Simulation summary

CaO7SrV2 (space group C2) by HSE06 → calculated band gap 5.00 eV
Mg2Si2SbPAs2 (space group P1) by r2SCANh → calculated band gap 1.61 eV
Hf3ZrSe3Te5 (space group P3m1) by HSE06+D3(BJ) → calculated band gap 0.00 eV
Pt3SSe5 (space group P31m), ε_[11-20] = +1.5%, uniaxial by MN12-SX → calculated band gap 0.36 eV
C2CrHf4N3 (space group I4mm) by PBEsol+DMFT (remark: not the ground state) → calculated band gap 0.00 eV
Br3CuFr4 (space group Cmmm) by HSE06 → calculated band gap 2.50 eV
Co4SnZn3 (space group I4/mmm), at the lattice parameters of Rh4Zn3Sn by HSE06 → calculated band gap 0.00 eV
MnO6Sr2W (space group P21/c) by TASK (remark: not the ground state) → calculated band gap 1.58 eV
Ca2CeIr (space group Cmcm) by HSE06 → calculated band gap 0.00 eV
CdTiSeO6 (space group P-31c), on the lattice of CdTiTeO6 by HSE06 → calculated band gap 3.04 eV
BiO2SbSe (space group Cmmm), -1.5% isotropic strain within the (001) plane by mBJ → calculated band gap 0.25 eV
CaNiO2 (space group P4/mmm), at 8 gigapascals by PBEsol → calculated band gap 0.00 eV
CsKInBi (space group R3m) by HSE12s → calculated band gap 0.55 eV
Ag2SSe2Sn (space group Cmc21), +2.25% shear deformation between [010] and [100] by r²SCAN → calculated band gap 0.23 eV
gamma-N3Nb4 by r²SCAN → calculated band gap 0.00 eV [expt.: N3Nb4 (tetragonal, I4/mmm): band gap 0 eV (a metal, no gap)]
Cs2I6LiV (space group P-3m1), ε_[0001] = +1%, uniaxial by PBEsol → calculated band gap 0.00 eV
Ag2AsScSe4 (space group Imma) by LDA → calculated band gap 0.00 eV
Al3NbRu2 (space group P4/mmm), +3.38% shear deformation between [001] and [100] by MS-PBEl → calculated band gap 0.00 eV
B4SbAs3 (space group P-43m) by PBEsol → calculated band gap 0.90 eV
pyrite-type titania by HSE06 → calculated band gap 2.88 eV [expt.: TiO2 (anatase, I41/amd): band gap 3.2 eV (bulk)]
BaPbAl4O8 (space group Pm) by HSE06 → calculated band gap 5.61 eV
BiLi3O4 (space group I-43m) by DD-RSH-CAM → calculated band gap 4.37 eV
Cd6Hg2Se5Te3 (space group P3m1) by r²SCAN → calculated band gap 0.00 eV
Al3B4O12Y (space group R32), at 16 gigapascals by HSE06 → calculated band gap 7.56 eV [expt.: Al3B4O12Y (R32) at ambient pressure: optical gap 7.29 eV (vacuum-ultraviolet transmission cutoff)]